First-principles data

## TiW2S2Se4 [P3m1]
rev-vdW-DF2 results
heat of formation: -0.80 eV atom⁻¹

## Ba3SSe2 [Immm], +1.5% shear deformation between [001] and [100]
vdW-DF-C09 results
harmonic mean of the directional hole effective masses: 0.479 m_e

## HfMnC [P-62m]
DFT-PBEsol results
volume per atom: 11.0 Å³ per atom

## W2Co3Ag3 [Amm2]
DFT-r2SCAN results
volume per atom: 14.5 Å³ per atom

## Cu2Ga2STe3 [P1], P1 order with 50% unlike pairs
DFT-HSE06 results
volume per atom: 25.2 Å³ per atom

## ordered Mg0.6Hg0.4S [I-4m2], in the Mg3Hg2Se5 lattice
PET-MAD-S 1.6 (machine-learned potential) results
bulk modulus B_0: 30 GPa

## TaC2 [P6/mmm], in the TaB2 lattice
DFT-PBEsol results
DOS within ~0.2 eV of E_F: 0.470 states/eV per atom
mean Fermi velocity ⟨v_F⟩: 8.053 10⁵ m/s

## FePdTi2 [P4/mmm]
DFT-r2SCAN results
remark: doubtful: the run may have ended in a false, metastable or unconverged electronic or spin state
magnetic moment: 0.01 Bohr magnetons per atom

## AgZn5 [P-62m]
HSE12s results
bulk modulus B_0: 79 GPa

## ordered Sr0.5Ca0.5As2O4 [Cm]
rev-vdW-DF2 results
heat of formation: -1.94 eV atom⁻¹

## Zr6C2N [P-31m]
DFT-PBEsol results
remark: doubtful: the cell is unstable against strain in DFT
G_H: 37.54 GPa
Hill Young's modulus E_H: 102.6 GPa
elastic stiffness constant C11: 286.4 GPa
elastic stiffness constant C12: 42.55 GPa
elastic stiffness constant C13: 65.01 GPa
elastic stiffness constant C33: 241.4 GPa

## AgTl5 [P4/mmm]
WC results
remark: doubtful: it includes the strain energy of another functional's geometry
heat of formation: 0.05 eV atom⁻¹

## CrN [I4/mmm]
DFT-HSE06 results
remark: doubtful
calculated E_gap: 1.11 eV

## ordered Hf1.5Zr0.5NTe [P3m1]
DFT-PBEsol results
volume per atom: 16.8 Å³ per atom

## CsVCl3 [P63/mmc], under biaxial strain of +1.5% in the (0001) plane
PBEsol+U results
remark: doubtful: the run may have ended in a false, metastable or unconverged electronic or spin state
maximum local spin moment: 2.040 μ_B
measured: unstrained CsVCl3 (CsNiCl3 type, P63/mmc): ordered moment = 1.97 μB (for V)

## CdSe [P42/mnm], under biaxial strain of +1.5% in the (100) plane
DFT-r2SCAN results
strain energy: 0.606 meV per atom
mean in-plane stress σ_∥ (positive = tensile): 0.601 GPa

## MgPb3S3Se [Pmmm]
DFT-r2SCAN results
heat of formation: -0.83 eV atom⁻¹

## Cd6S4SeTe [Cm]
Stillinger-Weber (force field) results
bulk modulus B_0: 56 GPa

## Ti3W2 [R-3m]
r2SCAN+rVV10 results
DOS within ~0.2 eV of E_F: 1.047 states/eV per atom

## LiLuRhSb [F-43m]
BLYP results
remark: doubtful: the gap is so narrow that the bands may be crossed or inverted
calculated E_gap: 0.03 eV

## Ti4ZrSiN2 [P-6m2]
BEEF-vdW results
volume per atom: 13.8 Å³ per atom

## Pb2SiGe2 [Cm], -2% strain applied along the [100] axis
PET-MAD-S 1.6 (machine-learned potential) results
strain energy: 2.613 meV per atom
uniaxial stress (+ tensile, − compressive): -1.453 GPa

## Mo6Pt7 [R-3m]
DFT-HSE06 results
volume per atom: 15.6 Å³ per atom

## TiHf2S5Se [Cm]
r2SCAN+rVV10 results
remark: doubtful: it includes the strain energy of another functional's geometry
heat of formation: -1.72 eV atom⁻¹

## YbBr2 [Pnnm]
DFT-HSE06 results
lattice constant c: 4.317 Å
calculated density: 5.651 g/cc
measured: a = 6.63, b = 6.93, c = 4.37 Å (diffraction, on the paper's own axes)

## AuCu [Pm-3m], +2.4% biaxial strain in the (001) plane
LDA (VWN) results
DOS within ~0.2 eV of E_F: 0.310 states/eV per atom
mean Fermi velocity ⟨v_F⟩: 10.41 10⁵ m/s

## Nb6MoRu [Pmmm]
DFT-r2SCAN results
calculated density: 9.182 g/cc
mean distance to the closest neighbouring atom: 2.794 Å

## RhIn3 [P42/mnm]
DFT-PBEsol results
DOS within ~0.4 eV of E_F: 0.312 states/eV per atom

## cubic perovskite CsTaO3
DFT-HSE06 results
electron band mass: 0.42 m_e

## Na2ScSbSe4 [P2/m]
DFT-PBEsol results
remark: doubtful
mean clamped-ion dielectric constant: 9.582
zero-frequency electronic refractive index (directional average): 3.095

## InGaAsSb [Pmmn]
DFT-PBEsol results
remark: doubtful
DOS within ~0.2 eV of E_F: 0.336 states/eV per atom

## CsAgCdS2 [P2/c]
OFR2 results
harmonic mean of the directional hole effective masses: 1.067 m_e